beta-quartz SiO$_{2}$ by r²SCAN => volume per atom 14 A^3/atom [lab value: volume = 13.23 Å³/atom (diffraction)]
Ti2W2SSe7 in P3m1 by rev-vdW-DF2 => volume per atom 21 A^3/atom
Hg$_{5}$Cd$_{3}$S$_{7}$Se in P3m1 by GGA-PBEsol => volume per atom 26 A^3/atom
Ni$_{2}$Rh$_{5}$ in I4/mmm, 4 GPa by PET-OMat-S (machine-learned potential) => volume per atom 13 A^3/atom